Computed values

compound & symmetry & case & method & remark & result & expt. \\
\hline
ScAlAs2 & P-4m2 & - & DFT-LDA & - & m_h* (harmonic average over directions) 0.835 m₀ & - \\
zincblende SiGe & No. 216 & at 1 gigapascals & DFT (PBEsol) & - & m_h* (harmonic average over directions) 0.149 m₀ & - \\
TiSi3C4 & No. 115 & +2% biaxial strain parallel to (001), zero out-of-plane strain & GFN1-xTB (tight binding) & - & m_h* (harmonic average over directions) 1.352 m₀; strain energy 11.84 meV/atom; mean biaxial stress (tension positive) 8.054 GPa & - \\
SnOS & P213 & - & DFT (PBEsol) & doubtful: the gap is so narrow that the bands may be inverted & m_h* (harmonic average over directions) 1.295 m₀ & - \\
rocksalt RbH & No. 225 & - & PBE+D4 & - & m_h* (harmonic average over directions) 0.909 m₀ & - \\
hexagonal ZnS & - & at 5 gigapascals & PBE+D3 & - & m_h* (harmonic average over directions) 0.447 m₀ & ZnS (P63mc) at ambient pressure: hole mass = 1.4 m_e (along c, top) \\
B3N2As & No. 119 & - & DFT (PBE) & - & m_h* (harmonic average over directions) 0.405 m₀ & - \\
B2PSb & No. 115 & at 4 gigapascals & DFT (PBEsol) & - & m_h* (harmonic average over directions) 0.238 m₀ & - \\
rocksalt SrTe & No. 225 & +2.4% biaxial strain parallel to (110), zero out-of-plane strain & DFT (PBEsol) & - & m_h* (harmonic average over directions) 0.339 m₀; strain energy 10.21 meV/atom; mean biaxial stress (tension positive) 1.821 GPa & - \\
MgSiO3 & No. 167 & - & mBJ & doubtful & m_h* (harmonic average over directions) 3.294 m₀ & - \\
Ga2AlPAs2 & No. 119 & - & DFT (PBE) & - & m_h* (harmonic average over directions) 0.154 m₀ & - \\
HfSiC2 & No. 160 & (0001) plane strained biaxially by -2.4% & DFT (PBEsol) & doubtful & m_h* (harmonic average over directions) 1.130 m₀ & - \\